Computed values

LaYGeN2O2 (space group P3m1) by SevenNet-0 (machine-learned potential) → atomic volume 17 Å^3/atom
WCu3Al2 (space group P63/mmc, No. 194) by SevenNet-0 (machine-learned potential) → ΔHf -0.1 eV per atom
ordered Hf0.5Zr0.5O2 (space group Pc, No. 7) by DFT (PBEsol) → atomic volume 11 Å^3/atom
SrHOCl (space group P63mc, No. 186), +2.25% (11-20) biaxial strain, out-of-plane dimension fixed by mBJ → me* 0.52 m_0
HfMoW2O10 (space group Cm) by MACE-MPA-0 (machine-learned potential) → min. optical phonon freq. at Γ (imag. as negative) 45.55 cm^-1
Zr2CoSi3 (space group P63/mmc, No. 194) by r2SCAN meta-GGA → DOS near EF (about ±0.4 eV) 0.486 states/eV per atom
RbCN (space group R3m, No. 160), fixed KCN cell by SCAN → calculated energy band gap 5.2 eV
Rb2NaCoH6 (space group P-3m1, No. 164), sheared by +3.6% between the [0001] and [1-100] axes by rMS-RPBEl → calculated energy band gap 2.6 eV
LiAgIn2Se4 (space group I-4, No. 82), +2% (100) biaxial strain, out-of-plane dimension fixed by GLLB-SC → me* 0.16 m_0
V2TeSe6 (space group P-31m), on the lattice of Sn2TeSe6 by rev-vdW-DF2 → magnetization M 0.2 Bohr magnetons per atom
Ca2LaNaSe4 (space group Cmmm, No. 65), fixed Ca2LaAgSe4 cell by r2SCAN meta-GGA → me* 0.47 m_0
ZrScGa4 (space group P6/mmm, No. 191) by DFT (PBEsol) (remark: without LO-TO splitting) → ω_max(Γ) 259 cm^-1
C14H14N4O4 (space group P-1, No. 2), biaxially strained by +1.5% in the (100) plane by HSE06+D3 → atomic volume 10 Å^3/atom [experiment: unstrained C14H14N4O4 (P-1): volume = 9.93 Å³/atom (298 K, diffraction)]
Sn3P4 (space group P-43m, No. 215), biaxially strained by -0.8% in the (111) plane by DFT (PBEsol) → me* 0.28 m_0
MnSb4 (space group Fmmm, No. 69) by MVS → DOS near EF (about ±0.4 eV) 0.502 states/eV per atom, highest spin moment of any atom 3.466 Bohr magnetons
Pd2AuTe6 (space group P-31m, No. 162) by PET-OMAD-S (machine-learned potential) → B0 73 GPa
TiCoCuAl (space group F-43m, No. 216) by DFT (PBEsol) → ΔHf -0.4 eV per atom
Ti2FeIr2PdAl2 (space group P-4m2, No. 115) by r2SCAN meta-GGA → min. optical phonon freq. at Γ (imag. as negative) 110.8 cm^-1
Ga2SiSe (space group I-42d) by r2SCAN meta-GGA → atomic volume 23 Å^3/atom
LiCrTe2 (space group P-3m1, No. 164), 120° spiral magnetic order by LDA+U → highest spin moment of any atom 3.487 Bohr magnetons, magnetic energy difference ΔE vs. the FM-start calculation -8.306 meV per Cr atom [experiment: LiCrTe2 (P-3m1): ordered moment = 2.36 μB (for Cr, 4 K, neutron powder diffraction)]
AlGaTa2O8 (space group Cm, No. 8) by r2SCAN meta-GGA (remark: doubtful) → me* 1.37 m_0
Bi2O2Se (space group I4/mmm, No. 139), -0.75% [100] uniaxial strain by DFT-LDA → atomic volume 18 Å^3/atom [experiment: unstrained Bi2O2Se (I4/mmm): volume = 18.49 Å³/atom (diffraction)]
MoRu2Co (space group Pmm2) by DFT (PBEsol) → DOS near EF (about ±0.2 eV) 0.858 states/eV per atom
Hf2Zr2S7Se (space group P3m1, No. 156) by HSE06+D3 → calculated energy band gap 1.2 eV
ordered Zr0.5Ti0.5B (space group P21/c, No. 14) by OFR2 (remark: doubtful: it includes the strain energy of another functional's geometry) → ΔHf -0.7 eV per atom
HfTi2Si3 (space group P-1, No. 2) by DFT-LDA (remark: doubtful: it includes the strain energy of another functional's geometry) → ΔHf -0.8 eV per atom
CaSnS2 (space group P4/nmm), started as Pmn21 by vdW-DF-cx → Debye temperature ΘD from the average sound velocity 334.7 K
BaPtTeO6 (space group P312, No. 149) by MS2 (remark: doubtful: it includes the strain energy of another functional's geometry) → ΔHf -1.5 eV per atom
Sn4S6SeTe (space group P3m1, No. 156) by r²SCAN+rVV10 → ΔHf -0.5 eV per atom
TiCoPtAl (space group F-43m) by EAM (force field) → atomic volume 15 Å^3/atom
BaBiAsO6 (space group P312, No. 149) by DFT (PBEsol) → calculated direct band gap 1.794 eV
Sn4AlC2Se (space group P-6m2, No. 187) by HSE06 hybrid DFT → DOS near EF (about ±0.2 eV) 0.255 states/eV per atom